First-principles data

r2SCAN meta-GGA predicts that monoclinic GaNaSi2O6 (C2/c, monoclinic) has a modulus of elasticity in shear of 74.6 GPa, a Young's modulus of 188 GPa, a lateral contraction ratio ν of 0.26, a crystal density of 3.89 g/cm3, a bulk modulus of 127 GPa and an A^U of 0.31. Experimentally, GaNaSi2O6 (C2/c) has a bulk modulus of 122 GPa (clinopyroxene, 300 K).
r2SCAN meta-GGA gives orthorhombic Bi2Sc5As2 (Cmce, orthorhombic) a formation energy of -1.07 eV/atom.
r2SCAN meta-GGA predicts that orthorhombic ScNiSrSe3 (Cmcm, orthorhombic) has an average Bader volume of Sr of 18.9 Å3, an average Bader volume of Ni of 13.7 Å3, an average Bader volume of Sc of 10.8 Å3 and an average Bader volume of Se of 30.5 Å3.
r2SCAN meta-GGA predicts that tetragonal PdCo2Nb2 (P4/mbm, tetragonal) has an interband contribution to ε2 at 0.5 eV of 59, an interband contribution to ε2 at 0.75 eV of 55, an interband contribution to ε2 at 1 eV of 43, an interband contribution to ε2 at 1.25 eV of 35, an interband contribution to ε2 at 1.5 eV of 30 and an interband contribution to ε2 at 2 eV of 28.